DFT results

compound & space group & case & expt. & method & result \\
\hline
CaAl2As2 & R-3m, #166 & - & - & PET-OMat-S (machine-learned potential) & lowest zone-centre optic mode frequency (negative when imaginary) 88.91 cm⁻¹ \\
NiPtIn3 & P2/m, #10 & - & - & PET-OMat-S (machine-learned potential) & mean atomic volume 19.7 Å³ per atom \\
rock-salt HfN & Fm-3m & +2.4% uniaxial strain along [111] & unstrained HfN (Fm-3m): volume 11.53 Å³/atom (diffraction) & WC & mean atomic volume 11.6 Å³ per atom \\
BaCoNi3O8 & R-3m, #166 & constrained to the CaCoNi3O8 lattice & - & WC & density of states within about 0.4 eV of the Fermi energy 0.549 states/eV per atom; electron spin polarization in an energy window around E_F 39.20 %; largest local spin magnetic moment μ_spin 0.254 Bohr magnetons \\